First-principles data

At the ωB97X level, CrAs2 in P-6m2 shows a volume of 16.1 Å³/atom. At the BEEF-vdW level, ScYCs2Se4 in P-3m1 (biaxially strained by +3.6% in the (11-20) plane) shows a volume of 33.6 Å³/atom. At the HSE06 hybrid DFT level, BiAuCa in P6_3/mmc shows a volume of 27.5 Å³/atom. In experiments on BiAuCa (F-43m), the volume is 26.80 Å³/atom (diffraction). According to r²SCAN+rVV10, YCr2AlO6 in R3 has a volume of 10.3 Å³/atom. According to r²SCAN+rVV10, Co2C in Pbcn has a volume of 8.8 Å³/atom. In the lab, Co2C (Pnnm) shows a volume of 9.38 Å³/atom (diffraction). According to DFT (PBEsol), Y4C3 in I-43d (4.5 GPa) has a volume of 16.1 Å³/atom. According to optPBE-vdW, PbZnSe2 in I-42d has a volume of 28.5 Å³/atom. At the r²SCAN+D3(BJ) level, C10H8Br2Fe in P2_1 (3 GPa) shows a volume of 9.8 Å³/atom. Experimentally, C10H8Br2Fe (P21) at ambient pressure has a volume of 11.53 Å³/atom (100 K, diffraction). According to r²SCAN+D3(BJ), C52H32N6 in P-1 (0.5 GPa) (remark: doubtful: the cell isn't fully relaxed) has a volume of 9.7 Å³/atom. Measurements on C52H32N6 (P-1) at ambient pressure find a volume of 10.63 Å³/atom (295 K, diffraction). At the DFT (PBEsol) level, AlAgPdHf in F-43m shows a volume of 16.6 Å³/atom. At the SevenNet-0 (machine-learned potential) level, scheelite-type CaMoO4 in I41/a (+2% biaxial strain in the (001) plane) shows a volume of 13.9 Å³/atom. Experimentally, unstrained CaMoO4 (I41/a) has a volume of 12.98 Å³/atom (diffraction). At the DFT (PBEsol) level, TiCu2PbS4 in I222 (3 GPa) shows a volume of 18.6 Å³/atom. At the r²SCAN+rVV10 level, CuMn4C2As in P-6m2 shows a volume of 11.1 Å³/atom. According to HSE06 hybrid DFT, SnZnY in P6_3/mmc has a volume of 22.5 Å³/atom. According to DFT (PBEsol), TaNa3F8 in C2/c (biaxially strained by +2% in the (100) plane) has a volume of 12.8 Å³/atom. When unstrained TaNa3F8 (C2/c) is measured, the volume is 12.42 Å³/atom (diffraction). At the r2SCAN meta-GGA level, TaLa3S7 in Cmcm (biaxially strained by +3% in the (001) plane) shows a volume of 25.4 Å³/atom. At the r2SCAN meta-GGA level, Al4In2As3P3 in P3m1 (biaxially strained by -0.75% in the (0001) plane) shows a volume of 23.1 Å³/atom. According to MACE-MPA-0 (machine-learned potential), rock-salt CdTe in Fm-3m (biaxially strained by +1.5% in the (110) plane) has a volume of 29.5 Å³/atom. Measurements on unstrained CdTe (F-43m) find a volume of 34.01 Å³/atom (diffraction). At the optPBE-vdW level, LiAg9 in Pmmm shows a volume of 17.8 Å³/atom. At the r2SCAN meta-GGA level, PtCo2La6 in P-31m shows a volume of 33.2 Å³/atom. At the MACE-MPA-0 (machine-learned potential) level, Hf2GeSiO8 in P2/m shows a volume of 10.7 Å³/atom. According to r2SCAN meta-GGA, SnAg2Rb2Se4 in C222 has a volume of 31.7 Å³/atom. According to r2SCAN meta-GGA, In2PbSe2Te2 in I-4m2 has a volume of 31.3 Å³/atom. At the rev-vdW-DF2 level, Pt2WSe4Te2 in Cm shows a volume of 23.6 Å³/atom. According to DFT (PBEsol), WZrCSi in R3m has a volume of 14.3 Å³/atom. At the r2SCAN meta-GGA level, NbCoGe in Pnma (+0.75% uniaxial strain along [001]) shows a volume of 14.0 Å³/atom. At the DFT (PBEsol) level, Nb4B2TiSe in P-6m2 shows a volume of 14.8 Å³/atom. According to MACE-MPA-0+D3(BJ) (machine-learned potential), InHg2AgS4 in Pmn2_1 has a volume of 25.3 Å³/atom. At the PET-OMAD-S (machine-learned potential) level, Cd7STe6 in R3m (biaxially strained by +1% in the (0001) plane) shows a volume of 33.2 Å³/atom. At the DFT (PBEsol) level, Ru3Mo2 in I4/mmm shows a volume of 14.5 Å³/atom. At the rev-vdW-DF2 level, AlGa2N2P in P6_3mc shows a volume of 14.2 Å³/atom. At the rev-vdW-DF2 level, SbTeSe4 in C2/m (C2/m atomic arrangement) shows a volume of 26.8 Å³/atom.